Within HSE06+D3, FeN3O3Cl (P63mc) is found to have an ω_max(Γ) in HSE06 without LO-TO splitting of 2007 cm⁻¹, a HSE06 intensity of the strongest IR band as a share of the total IR intensity of 85 %, an integrated molar absorption coefficient of the strongest IR line at the HSE06 level of 4661 km/mol per formula unit, a summed intensity of all IR-active modes per unit volume with the HSE06 hybrid functional of 39.33 km/mol per Å³ and a HSE06 frequency of the most intense IR mode of 1854 cm⁻¹.
Within phonons alone in r²SCAN, at 300 K, orthorhombic Y3Ge5 is found to have an electronic mean free path ℓ at T = 300 K calculated with r²SCAN of 3.1 nm.
The (10-3) facet of Gd2Cu2As3O (P21/m, #11) was studied in r2SCAN, where its surface energy γ equals 0.9 J m⁻².
TiGeO4 (I41md) was studied in r2SCAN, where its volume per atom equals 10 Å³/atom.
Within HSE06, RbAlO2 (Fd-3m, #227) is found to have a calculated E_g (direct) of 5.14 eV.
ordered Cd0.75Zn0.25O (Pmn21, #31) was studied in Boltzmann equation in r²SCAN, where its wave-like tunneling fraction of the lattice thermal conductivity at 300 K calculated with r2SCAN equals 3.32 %, its κ_L,max/κ_L,min at 300 K (r2SCAN, BTE) equals 1.45, its 300 K lattice thermal conductivity (LTC) in the lowest-κ direction from r2SCAN Boltzmann transport calculations equals 5.68 W m-1 K-1, its average frequency-normalised phonon broadening at 300 K at the r2SCAN level equals 1.3 % and its directionally averaged lattice thermal conductivity κ_L at 300 K from the r2SCAN phonon BTE equals 6.80 W m-1 K-1.
Sc2Ni3 (Cmce, #64) was studied in r2SCAN, where its total magnetic moment per atom equals 0.0 Bohr magnetons per atom.
Within r²SCAN+rVV10, Ba3(BO3)As (P63/mmc) is found to have an incompressibility of 51 GPa.
Within r²SCAN+rVV10, the (113) facet of BiTeSe3 (P21/m, #11) is found to have a surface energy γ of 0.1 J m⁻².
InCrCl6 (C2) was studied in r²SCAN, with HSE06's ε∞, where its total (electronic + ionic) dielectric constant equals 5.
Within r2SCAN, Ta4C3 (R3m) is found to have a total magnetic moment per atom of 0.0 Bohr magnetons per atom.
Within r2SCAN, Li2GeO3 (C2/c, #15) is found to have an incompressibility of 127 GPa.
V7Co6 (R-3m, #166) was studied in Meep, on r²SCAN, where its wire-grid extinction ratio (ER) at λ = 193 nm equals 11.9 dB and its TM transmittance of the wire-grid polarizer at 193 nm equals 31 %.
Within r2SCAN, TaNb2B4 (Immm, #71) is found to have an incompressibility of 291 GPa.
Within r2SCAN, Mn3In2Cl8 (C2/m, #12) is found to have a rigidity modulus of 6 GPa and an E-modulus of 16 GPa.
Within HSE06, PbFCl-type LaSF is found to have a calculated bandgap of 2.4 eV. As measured, it has a band gap of 2.71 eV (powder, diffuse reflectance).